Q: What does r²SCAN give for antifluorite potassium selenide?
A: The average volume per atom is 37.9 Å³/atom.
Experimentally, K2Se (Fm-3m) has a volume of 37.69 Å³/atom (diffraction).